crystal; space group; system; functional; remark; result; experimental value
ordered Mg0.25Zn0.75O; Cm; under biaxial strain of +4.5% in the (001) plane; GW (G0W0 from PBEsol); -; calculated E_g^dir 2.292 eV; Mg0.25Zn0.75O (alloy, wurtzite, P63mc): band gap = 3.8 eV (film, 300 K, optical absorption)
PtNi2PdGe2Si2; Pm; -; PET-OMat-S (machine-learned potential); -; average volume per atom 14 Å3/atom; -
Co3Te4; Fd-3m; -; DFT-PBEsol; doubtful; "average DOS within approximately ±0.4 eV of the Fermi level 0.659 states/eV per atom; near-E_F spin polarization -2.27 %"; -
Mg2Na2CTe; Pmm2; -; DFT-r2SCAN; doubtful; average DOS within approximately ±0.2 eV of the Fermi level 0.030 states/eV per atom; -
Ru2B3; P6_3/mmc; +2% biaxial strain in (10-10), no Poisson relaxation; PW91; -; average DOS within approximately ±0.2 eV of the Fermi level 0.233 states/eV per atom; -
MoCrN2; P-3m1; -; MACE-MPA-0 (machine-learned potential); -; average volume per atom 9 Å3/atom; -
cubic Ba2BiTaO6; Fm-3m; +3% uniaxial strain along [111]; AM05; -; calculated E_g^dir 2.492 eV; Ba2BiTaO6 (R-3): band gap = 3.2 eV (film, 40 nm, optical absorption)
ordered Ga0.5Al0.5P; R3m; -; DFT-PBEsol; -; ε_s 12; -
Y2CoNi11P7; Pm; -; DFT-PBE; -; net magnetization 0.0 μB per atom; -
VTi6Sc; P-6m2; -; DFT-PBE; -; average volume per atom 18 Å3/atom; -
BiSbSe3; R3m; -; PET-MAD-S 1.6+D3(BJ) (machine-learned potential); -; formation energy per atom -0.4 eV per atom; -
ordered PtGe0.375Si0.625; Pm; under biaxial strain of +1% in the (001) plane; DFT-PBE; -; "longest Si–X distance (X = first-shell neighbor) 2.987 Å; strain perpendicular to the (001) plane -1.021 %"; -